Simulation summary

HgMg5S4Se2 (P3m1)
functional: MGGAC
energy at which optical absorption first reaches 10 per micrometre: 4.222 eV
reflectance at 589 nm: 13.84 %
index of refraction at 589 nm: 2.184
extinction coefficient at 589 nm: 0.001
index of refraction at 193 nm: 2.900
extinction coefficient at 193 nm: 0.868

Al2Fe3Si (P-3m1)
functional: PBEsol
density of states within about 0.2 eV of the Fermi energy: 0.915 states/eV per atom
electron spin polarization in an energy window around E_F: -34.98 %
max. atomic spin moment m_s: 0.366 Bohr magnetons
magneto-crystalline anisotropy energy per atom (positive values indicate an easy axis): 0.000 meV per atom
magnetocrystalline anisotropy energy density (positive for an easy axis): -0.005 MJ/m³
orbital magnetic moment of the most magnetic element: 0.018 Bohr magnetons

C6HI2N3O6 (C2)
functional: r2SCAN+D3(BJ)
E_form: 0.0 eV/atom

Zr4CN (Cmmm)
functional: r2SCAN
E_form: -1.1 eV/atom

PtTiIr2Ca4N4 (Fmmm)
functional: PBEsol
E_form: -0.8 eV/atom

Au3Co3Mn2 (Pmmm)
functional: PBEsol
bulk modulus B_0: 176 GPa

NiRbO6I (P312), at 6 GPa
functional: PBEsol+U
conduction-band effective mass: 2.36 m0

BS (Fmm2), cell parameters taken from BSe
functional: rev-vdW-DF2
bulk modulus B_0: 21 GPa
experiment: unstrained BS (rhombohedral r-BS, R-3m): bulk modulus 42.2 GPa (powder, 300 K, synchrotron X-ray diffraction in diamond anvil cell)

SnPb7Se8 (Fm-3m)
functional: r2SCAN-L
mean atomic volume: 29 Å^3/atom

Ru5Mo (Cmmm), at 1.5 GPa
functional: r2SCAN
mean atomic volume: 14 Å^3/atom

ZrPt3TeSe7 (P3m1), -3% [11-20] uniaxial strain
functional: rev-vdW-DF2
computed E_g: 0.0 eV

Nb7C2N5 (Immm), (010) in-plane biaxial strain of -1%
functional: SCAN+rVV10
computed E_g: 0.0 eV

ZnNi6Zr (P-6m2)
functional: OFR2
net magnetic moment μ: 0.1 μB per atom

SnGeO4 (P21/c)
functional: MACE-MPA-0 (machine-learned potential)
mean atomic volume: 11 Å^3/atom

Ca4Ti3O10 (I4/mmm), at 20 GPa
functional: HSE06
length of lattice vector a: 3.724 Å
c-axis lattice parameter: 26.31 Å
density ρ: 4.223 g/cm³
average nearest-neighbor distance: 1.988 Å
d_min(Ti–first shell): 1.862 Å
maximum first-shell bond length around titanium: 1.907 Å

AgNb3 (P4/nmm)
functional: HSE06
lowest zone-centre optic mode frequency (negative when imaginary): 40.09 cm-1

BaPbTi2O6 (Amm2), at 10 GPa
functional: PBEsol
lowest zone-centre optic mode frequency (negative when imaginary): 33.99 cm-1
mean electronic dielectric constant ε_∞: 7.307
long-wavelength refractive index n_∞ averaged over polarisation directions: 2.703

AgGdOTe (P4/nmm)
functional: PBEsol
isotropic shear modulus μ (Hill approximation): 37.96 GPa
Young's modulus (Voigt–Reuss–Hill average): 97.80 GPa
single-crystal elastic constant C11: 144.4 GPa
single-crystal elastic constant C12: 58.11 GPa
single-crystal elastic constant C13: 50.73 GPa
single-crystal elastic constant C33: 98.99 GPa

MoKCsOF5 (Imm2), (010) in-plane biaxial strain of +1%
functional: HSE06
max. atomic spin moment m_s: 0.909 Bohr magnetons
strain-induced change in total energy: -0.157 meV per atom
avg. in-plane stress (+ = tension): 0.138 GPa

Zn3BeTeS3 (Amm2)
functional: PBEsol
m_h* (harmonic average over directions): 0.333 m0
isotropic shear modulus μ (Hill approximation): 35.57 GPa
Young's modulus (Voigt–Reuss–Hill average): 91.69 GPa
median of the energy distribution of optical transitions: 5.718 eV
ν_H: 0.289

Pb2HgMgAs4 (I-4), (001) in-plane biaxial strain of +0.5%
functional: r2SCAN
lattice strain perpendicular to the (001) planes: -0.616 %

AlCuCo (P3m1)
functional: PBEsol+DMFT
computed E_g: 0.0 eV

VO2(R), -1.5% [110] uniaxial strain
functional: r2SCAN
mean atomic volume: 10 Å^3/atom
experiment: unstrained VO2 (P42/mnm): volume 9.77 Å³/atom (diffraction)

La6GeTe3S2 (C2/m), uniaxial [010] strain of +2.4%, laterally clamped
functional: HSE06
density of states within about 0.4 eV of the Fermi energy: 0.376 states/eV per atom
strain-induced change in total energy: 5.815 meV per atom
uniaxial tensile stress (negative in compression): 2.467 GPa